1. wurtzite AlSb, -2% isotropic strain within the (101̄0) plane: DFT (PBEsol) E(ε) − E(0) 8.481 meV/atom, mean in-plane stress σ_∥ (positive = tensile) -2.258 GPa
2. trigonal GaAlBi₂ in #156, -1.5% uniaxial deformation along [0001]: r2SCAN+D3(BJ) average DOS within approximately ±0.2 eV of the Fermi level 0.021 states/eV per atom
3. cubic Cs₂RbAsBr₆ in #225, +1% isotropic strain within the (001) plane: DFT (r2SCAN) average volume per atom 41 Å^3/atom
4. rhombohedral ZrMoSi₂ in #166: DFT (PBE) ρ 5.781 g/cm^3, mean nearest-neighbour distance 2.556 Å, lattice parameter a 3.686 Å, length of lattice vector c 17.82 Å, mean distance d_avg of the 6 nearest atoms from the Mo site 2.514 Å
5. zinc-blende ZnO, +1.5% isotropic strain within the (111) plane: DFT (PBEsol) frequency of the lowest Γ-point optical mode (negative values denote imaginary frequencies) 370.0 1/cm
6. Ga3InSb4 in P-43m: revPBE (remark: doubtful) frequency of the lowest Γ-point optical mode (negative values denote imaginary frequencies) 49.66 1/cm
7. trigonal Na₂PdC₂ in #164, at a pressure of 2.5 GPa: DFT (r2SCAN) (remark: doubtful) hole conductivity effective mass (directional harmonic mean) 1.699 mₑ
8. trigonal InGa₂Bi₃ in #156, -1.6% isotropic strain within the (0001) plane: DFT (PBEsol) average DOS within approximately ±0.2 eV of the Fermi level 0.124 states/eV per atom, E(ε) − E(0) 3.963 meV/atom, mean in-plane stress σ_∥ (positive = tensile) -1.233 GPa
9. In2Ga2PSbAs2 in C2, at 2 GPa: DFT (PBE) d_max from Sb to its first coordination shell 2.792 Å, relative volume change -3.522 %
10. cubic InSn₃ in #225: r2SCAN+rVV10 average DOS within approximately ±0.2 eV of the Fermi level 0.572 states/eV per atom
11. elpasolite Cs₂AgBiCl₆, -3.6% isotropic strain within the (111) plane: HSE06@PBE theoretical E_g 2.8 eV; vs measured: unstrained Cs2AgBiCl6 (cubic double perovskite, Fm-3m): band gap = 2.77 eV (powder, optical absorption)
12. monoclinic K₆TaNbSe₁₆ in #5, +2% isotropic strain within the (001) plane: HSE06@PBE theoretical min. direct gap 1.825 eV